DFT results

Compound & Space group & System & Theory & Calculated smallest valence-to-conduction band gap at the same k-point [eV] & experiment \\
\hline
Al2N4ScY & Pmm2 & -0.75% (100) biaxial strain & PBE0 & 2.816 & - \\
AsGe2SbTe5 & P3m1 & - & LDA & 0.299 & - \\
HfSSe3Sn & P3m1 & 1.5 GPa & PBE+D3(BJ) & 1.165 & - \\
YSc2GaN4 & R3m & - & PBE+D2 & 1.512 & - \\
K2TaNbO6 & P4/mmm & +2.4% uniaxial strain along [001], other dimensions held & HSE06 & 3.131 & - \\
CaLa2O6Ti & P21/c & - & r2SCAN+rVV10 & 3.785 & - \\
Al5GaN6 & Pm & - & r2SCAN & 3.897 & - \\
B2AsSb & P3m1 & -2.4% biaxial strain in the (0001) plane & GW (G0W0@PBEsol) & 2.165 & - \\
Ba3O9SrTa2 & P-3m1 & +0.8% (11-20) biaxial strain & AM05 & 3.501 & - \\
Pb2HfTiO6 & P4/mmm & - & PBE0 & 4.359 & - \\
α-H2Mg & - & - & PBE0+D3(BJ) & 6.521 & - \\
Al3As2Sb & I-4m2 & - & HSEsol & 1.811 & - \\
double perovskite Ba2MoO6Zn & - & - & HSE06@PBE & 4.087 & - \\
ordered PbS0.5Se0.5 & R-3m & - & HSE03 & 0.543 & PbS0.5Se0.5 (alloy, Fm-3m): band gap = 0.33 eV (300 K) \\
O2Si & P1 & (001) biaxial strain, ε_∥ = -3.6%, ε_⊥ = 0 & PBE0@PBE & 8.398 & unstrained O2Si (P42/mnm): optical gap = 8.75 eV (single crystal, 290 K, optical absorption threshold) \\
Al3AsP2 & P3m1 & +0.8% (0001) biaxial strain & PBE0@PBE & 3.735 & - \\
B2Ba2HgO6 & R-3m & 8 GPa & HSE06@PBE & 3.559 & - \\
Al4BN6Y & P3m1 & - & PBE & 2.751 & - \\
ScAlO3 & R3c & on the lattice of GaAlO3 & GW (G0W0@PBE) & 7.708 & - \\
ordered Ba0.5Ca0.5TiO3 & P4/mmm & -2.4% (110) biaxial strain & HSE03 & 3.094 & - \\
ordered Ge0.75Si0.25O2 & C2 & uniaxially strained by +2% along [100] & HSE06@PBE & 5.474 & - \\
O6SnSr2Ti & Pmm2 & 5 GPa & PW91 & 2.727 & - \\
geikielite (MgO3Ti) & - & - & rev-vdW-DF2 & 3.525 & band gap = 3.7 eV (298 K) \\
wurtzite GaSb & - & 2 GPa & HSE06 & 0.825 & GaSb (P63mc): band gap = 0.84 eV (nanostructure, monochromated valence EELS onset) \\